Computed values

HSE run on tetragonal YC2 (I4/mmm), +2% uniaxial strain along [110], other dimensions held finished: computed energy band gap = 0.0 eV; vs experimental value: unstrained YC2 (I4/mmm): band gap 0 eV (a metal, no gap)